Formula; Symmetry; Case; Theory; Remark; Result; measured
monoclinic K2MgSnF6; C2/m; -; PET-OMat-S+D3(BJ) (machine-learned potential); -; "shear modulus (Hill average) 19.92 GPa; Young's modulus (Hill average) 52.34 GPa; Poisson's ratio (Hill average) 0.314; longitudinal speed of sound in a polycrystal 4.548 km/s; transverse speed of sound in a polycrystal 2.368 km/s; elastic Debye temperature 315.2 K"; -
diamond-cubic germanium; Fd-3m; -; PBE; -; "shear modulus (Hill average) 44.01 GPa; Young's modulus (Hill average) 105.8 GPa; elastic constant C11 103.3 GPa; elastic constant C12 37.06 GPa; elastic constant C44 53.25 GPa; Poisson's ratio (Hill average) 0.202"; shear modulus 54.5 GPa (isotropic aggregate from single-crystal data), Young's modulus 132 GPa, C11 131.5 GPa (298 K), C12 48.3 GPa (single crystal, 298 K), C44 67.1 GPa (at room temperature, by ultrasonic waves, on a single crystal), Poisson's ratio 0.27 (298 K)
trigonal InGaAlSb3; P3m1; -; PBEsol; doubtful; "shear modulus (Hill average) 23.00 GPa; Young's modulus (Hill average) 59.60 GPa; elastic constant C11 80.15 GPa; elastic constant C12 38.14 GPa; elastic constant C13 26.43 GPa; elastic constant C33 95.34 GPa"; -
monoclinic Ta4Ti3C7; Cm; -; SevenNet-0 (machine-learned potential); -; "shear modulus (Hill average) 130.0 GPa; Young's modulus (Hill average) 337.7 GPa"; -
trigonal ScGaAlN3; P3m1; -; PBEsol; -; "shear modulus (Hill average) 58.38 GPa; Young's modulus (Hill average) 157.3 GPa; elastic constant C11 297.1 GPa; elastic constant C12 116.1 GPa; elastic constant C13 92.98 GPa"; -
tetragonal CuCo7; P4/mmm; -; SevenNet-l3i5 (machine-learned potential); -; "shear modulus (Hill average) 67.33 GPa; Young's modulus (Hill average) 176.5 GPa; elastic constant C11 188.5 GPa; elastic constant C12 136.1 GPa; elastic constant C13 138.6 GPa; elastic constant C33 198.0 GPa"; -
PbCaVO4; I4mm; -; PET-OMat-S (machine-learned potential); -; "shear modulus (Hill average) 39.72 GPa; Young's modulus (Hill average) 106.9 GPa; elastic constant C11 174.8 GPa; elastic constant C12 53.65 GPa; elastic constant C13 104.1 GPa; elastic constant C33 194.7 GPa"; -
tetragonal BaSnO2S; P4/mmm; -; MACE-MPA-0 (machine-learned potential); -; "shear modulus (Hill average) 47.80 GPa; Young's modulus (Hill average) 117.3 GPa; elastic constant C11 156.6 GPa; elastic constant C12 77.92 GPa; elastic constant C13 26.90 GPa; elastic constant C33 102.2 GPa"; -
LiRu3Si2; P6/mmm; -; PET-OMat-S (machine-learned potential); -; "shear modulus (Hill average) 39.36 GPa; Young's modulus (Hill average) 108.8 GPa; elastic constant C11 164.2 GPa; elastic constant C12 138.7 GPa; elastic constant C13 135.6 GPa; elastic constant C33 285.0 GPa"; -
cubic Ta3VC4; Pm-3m; on the lattice of Hf3VC4; SevenNet-0 (machine-learned potential); -; "shear modulus (Hill average) 91.99 GPa; Young's modulus (Hill average) 242.2 GPa; elastic constant C11 386.8 GPa; elastic constant C12 136.3 GPa; elastic constant C44 74.68 GPa; Poisson's ratio (Hill average) 0.316"; -
wurtzite aluminum nitride; -; -; PBE; -; "shear modulus (Hill average) 121.8 GPa; Young's modulus (Hill average) 302.0 GPa; elastic constant C11 374.6 GPa; elastic constant C12 126.6 GPa; elastic constant C13 96.50 GPa"; shear modulus 131 GPa, Young's modulus 310 GPa (ceramic, 99.8% purity), C11 410 GPa, C12 140 GPa (hexagonal, single crystal, extracted by fitting measured SAW data, surface acoustic wave velocities), C13 99 GPa
tetragonal V2Ir3Cu3; P-4m2; -; PET-OMat-S (machine-learned potential); -; "shear modulus (Hill average) 81.43 GPa; Young's modulus (Hill average) 217.2 GPa; elastic constant C11 288.2 GPa; elastic constant C12 188.0 GPa; elastic constant C13 171.6 GPa; elastic constant C33 317.4 GPa"; -
trigonal In6PAs2Sb3; P3m1; -; r2SCAN; -; "shear modulus (Hill average) 24.73 GPa; Young's modulus (Hill average) 63.75 GPa; elastic constant C11 86.93 GPa; elastic constant C12 34.33 GPa; elastic constant C13 28.35 GPa; elastic constant C33 97.44 GPa"; -
cubic Ca3CSe; Pm-3m; -; PET-OMat-S (machine-learned potential); -; "shear modulus (Hill average) 42.22 GPa; Young's modulus (Hill average) 98.46 GPa; elastic constant C11 123.4 GPa; elastic constant C12 12.03 GPa; elastic constant C44 35.05 GPa; Poisson's ratio (Hill average) 0.166"; -
tetragonal Sr2ZrNbO6; P4/mmm; -; SevenNet-0 (machine-learned potential); -; "shear modulus (Hill average) 71.49 GPa; Young's modulus (Hill average) 186.2 GPa; elastic constant C11 301.9 GPa; elastic constant C12 80.86 GPa; elastic constant C13 85.95 GPa; elastic constant C33 304.0 GPa"; -
monoclinic Y4PO4Cl; C2/m; -; SevenNet-l3i5 (machine-learned potential); -; "shear modulus (Hill average) 25.09 GPa; Young's modulus (Hill average) 68.08 GPa"; -
cubic iridium dioxide (IrO2); Pa-3; -; vdW-DF-C09; -; "shear modulus (Hill average) 149.7 GPa; Young's modulus (Hill average) 390.5 GPa; elastic constant C11 497.6 GPa; elastic constant C12 250.1 GPa; elastic constant C44 170.0 GPa; Poisson's ratio (Hill average) 0.304"; -
rhombohedral graphite (carbon); -; started as R-3m (form 1); rev-vdW-DF2; -; "shear modulus (Hill average) 115.8 GPa; Young's modulus (Hill average) 279.4 GPa; energy relative to the diamond structure -42.38 meV/atom; Poisson's ratio (Hill average) 0.207"; C (diamond, Fd-3m): shear modulus 534 GPa (natural diamond), Young's modulus 1000 GPa (type IIa), Poisson's ratio 0.07 (indenter)
cubic RuSi2; Fm-3m; on the lattice of CoSi2; PET-OMat-S (machine-learned potential); -; "shear modulus (Hill average) 21.01 GPa; Young's modulus (Hill average) 61.82 GPa; elastic constant C11 378.2 GPa; elastic constant C12 348.7 GPa; elastic constant C44 26.66 GPa"; -
tetragonal InPbSe2; P4/mmm; -; MACE-MPA-0 (machine-learned potential); -; "shear modulus (Hill average) 18.16 GPa; Young's modulus (Hill average) 48.22 GPa; elastic constant C11 69.58 GPa; elastic constant C12 43.66 GPa; elastic constant C13 25.42 GPa; elastic constant C33 90.36 GPa"; -
trigonal Pb3HgSTe3; P3m1; -; PET-OMat-S (machine-learned potential); -; "shear modulus (Hill average) 3.85 GPa; Young's modulus (Hill average) 10.89 GPa; elastic constant C11 40.56 GPa; elastic constant C12 37.79 GPa; elastic constant C13 13.46 GPa; elastic constant C33 18.07 GPa"; -
PbSi7; I-42m; -; r2SCAN+rVV10; -; "shear modulus (Hill average) 55.79 GPa; Young's modulus (Hill average) 137.3 GPa; elastic constant C11 140.7 GPa; elastic constant C12 56.79 GPa; elastic constant C13 57.17 GPa; elastic constant C33 140.9 GPa"; -
rhombohedral BiSbSTe2; R3m; -; LDA; -; "shear modulus (Hill average) 24.51 GPa; Young's modulus (Hill average) 61.14 GPa; elastic constant C11 91.64 GPa; elastic constant C12 24.15 GPa; elastic constant C13 26.24 GPa; elastic constant C33 45.52 GPa"; -
orthorhombic Re2MoO9; Cmmm; -; CHGNet 0.3.0 (machine-learned potential); -; "shear modulus (Hill average) 78.91 GPa; Young's modulus (Hill average) 199.7 GPa; Poisson's ratio (Hill average) 0.266; longitudinal speed of sound in a polycrystal 6.639 km/s; transverse speed of sound in a polycrystal 3.750 km/s; elastic Debye temperature 502.4 K"; -
monoclinic ordered Sn0.25Ge0.125Si0.625; Cm; -; LDA; -; "shear modulus (Hill average) 49.88 GPa; Young's modulus (Hill average) 123.0 GPa"; -
PtPdSn2; P-3m1; -; PET-OMat-S (machine-learned potential); -; "shear modulus (Hill average) 32.85 GPa; Young's modulus (Hill average) 89.49 GPa; elastic constant C11 132.3 GPa; elastic constant C12 98.29 GPa; elastic constant C13 79.39 GPa; elastic constant C33 202.7 GPa"; -
orthorhombic Re3Pd5; Pmm2; -; MACE-MPA-0 (machine-learned potential); -; "shear modulus (Hill average) 82.64 GPa; Young's modulus (Hill average) 220.7 GPa"; -
cubic zinc(II) oxide (ZnO); F-43m; -; MACE-MPA-0 (machine-learned potential); -; "shear modulus (Hill average) 41.39 GPa; Young's modulus (Hill average) 112.2 GPa; elastic constant C11 157.7 GPa; elastic constant C12 115.2 GPa; elastic constant C44 64.55 GPa; Poisson's ratio (Hill average) 0.355"; ZnO (P63mc): shear modulus 45.5 GPa (single crystal, 298 K), Young's modulus 122 GPa (single crystal), Poisson's ratio 0.36 (polycrystal, 298 K)
In3GaAs4; P3m1; -; MACE-MPA-0 (machine-learned potential); -; "shear modulus (Hill average) 23.57 GPa; Young's modulus (Hill average) 61.53 GPa; elastic constant C11 83.13 GPa; elastic constant C12 42.48 GPa; elastic constant C13 28.63 GPa; elastic constant C33 108.8 GPa"; -
cubic Al4AsN3; P-43m; -; PBEsol; doubtful: the k-mesh, or the interpolation on it, may be too coarse; "shear modulus (Hill average) 22.42 GPa; Young's modulus (Hill average) 63.13 GPa; elastic constant C11 136.7 GPa; elastic constant C12 102.4 GPa; elastic constant C44 26.84 GPa; Poisson's ratio (Hill average) 0.408"; -
hexagonal tungsten(VI) oxide; P6/mmm; -; r2SCAN; -; "shear modulus (Hill average) 121.3 GPa; Young's modulus (Hill average) 301.2 GPa; Poisson's ratio (Hill average) 0.241; longitudinal speed of sound in a polycrystal 7.462 km/s; transverse speed of sound in a polycrystal 4.358 km/s"; -
hexagonal Mn3Ru3AsP2; P-6; -; PET-OMat-S (machine-learned potential); -; "shear modulus (Hill average) 76.02 GPa; Young's modulus (Hill average) 198.8 GPa; elastic constant C11 284.2 GPa; elastic constant C12 124.9 GPa; elastic constant C13 124.6 GPa; elastic constant C33 238.2 GPa"; -